Calculations on KNa2POS3 (Cm) (+1.5% biaxial strain in the (001) plane) with revM06 yield a theoretical energy gap of 5.67 eV.

With r²SCAN+D3(BJ)+SOC, we obtain for montroydite (mercuric oxide) an average volume per atom of 16.3 Å3/atom. In the lab, it shows a volume of 16.07 Å³/atom (diffraction).

With PBEsol, we obtain for Sc2TiTe4 (Cmmm) an average volume per atom of 26.4 Å3/atom.

Calculations on Bi$_2$O$_2$Se (bismuth oxyselenide) (I4/mmm) with r2SCAN yield a theoretical E$_g$ (direct) of 1.770 eV.

Calculations on KLiTe (Pnma) with r²SCAN+SOC yield an average volume per atom of 29.2 Å3/atom. Experimentally, KLiTe (P4/nmm) has a volume of 30.12 Å³/atom (diffraction).

Calculations on BaSrTe$_2$ (P4/mmm) (at 2 GPa) with r2SCAN yield a (V − V$_0$)/V$_0$ of -5.307 %.

Calculations on Nd2W2O9 (P-1) with PBEsol yield a D$_{calc}$ of 7.983 g/cc, a mean nearest-neighbour distance of 1.929 Å, an a-axis lattice constant of 6.830 Å, a lattice constant b of 7.100 Å, a cell parameter along the c axis of 7.328 Å and a mean distance between the neodymium site and the 9 closest atoms of 2.490 Å.

Calculations on ScInAl2N4 (R3m) with PBEsol (remark: without LO-TO splitting) yield a highest-frequency Γ mode without LO–TO splitting of 709 1/cm.